Simulation summary

ZrCuAuZn [F$\bar{4}$3m]
functional: MACE-MPA-0 (machine-learned potential)
V/N: 16.8 A^3/atom

SrCdIn [Imm2]
functional: N12
V/N: 28.5 A^3/atom

Li3P [Pm-3n]
functional: DFT (r2SCAN)
V/N: 13.3 A^3/atom
measured: Li3P (P63/mmc): volume 14.63 Å³/atom (167 K, diffraction)

LuSc$_{2}$S$_{4}$ [C2/m]
functional: DFT-PBEsol
V/N: 20.1 A^3/atom

Ba$_{2}$SrNa [P4mm]
functional: PET-MAD-S 1.6 (machine-learned potential)
V/N: 56.1 A^3/atom

CsIrSe$_{2}$ [R3m]
functional: DFT (r2SCAN)
V/N: 25.7 A^3/atom

Na$_{2}$PbGeTe$_{2}$Se$_{2}$ [Fmm2]
functional: DFT (LDA)
V/N: 26.3 A^3/atom

Sb$_{4}$AlP$_{4}$As [I$\bar{4}$m2]
functional: hybrid DFT (HSE06)
V/N: 26.5 A^3/atom

Hf2SnS4TeSe [Cm]
functional: HSE06+D3(BJ)
V/N: 23.8 A^3/atom

PbTiO$_{3}$ [Imma]
functional: LDA+U
V/N: 13.0 A^3/atom
measured: PbTiO3 (P4mm): volume 12.63 Å³/atom (diffraction)

Ca$_{4}$NSbTe [Cmcm]
functional: DFT (LDA)
V/N: 24.6 A^3/atom

CaCu$_{2}$GaSi [I4mm]
functional: PET-OMat-S (machine-learned potential)
V/N: 17.2 A^3/atom

L12 CrPt$_{3}$ [Pm$\bar{3}$m]
functional: DFT-PBEsol
V/N: 14.4 A^3/atom
measured: volume 14.52 Å³/atom (diffraction)

ZnNi$_{5}$V$_{4}$O$_{16}$ [C2/m]
functional: hybrid DFT (HSE06)
V/N: 10.8 A^3/atom

TaTiW$_{2}$ [Fm$\bar{3}$m]
functional: rSCAN
V/N: 16.3 A^3/atom

Ca2Ir [Fm-3m]
functional: DFT-PBEsol
V/N: 25.9 A^3/atom

Mg$_{4}$Hg$_{2}$Te$_{5}$S [P1]
functional: DFT-PBEsol
V/N: 31.8 A^3/atom

K3RbTl4S4 [P3m1]
functional: DFT (r2SCAN)
V/N: 32.6 A^3/atom

ScSbO$_{4}$ [P2/c]
functional: DFT-PBEsol
V/N: 11.6 A^3/atom

PtCoO$_{2}$ delafossite, -1.5% biaxial strain in the (10-10) plane
functional: hybrid DFT (HSE06)
V/N: 10.0 A^3/atom

Ba2SrO3 [Cmcm]
functional: DFT-PBEsol
V/N: 18.7 A^3/atom

RbKMgH4 [I4mm], at 15 GPa
functional: DFT (r2SCAN)
V/N: 11.8 A^3/atom

Mo3W [Pm-3n]
functional: vdW-DF3-opt2
V/N: 15.9 A^3/atom

Au$_{3}$As [Pm$\bar{3}$m]
functional: hybrid DFT (HSE06)
V/N: 29.6 A^3/atom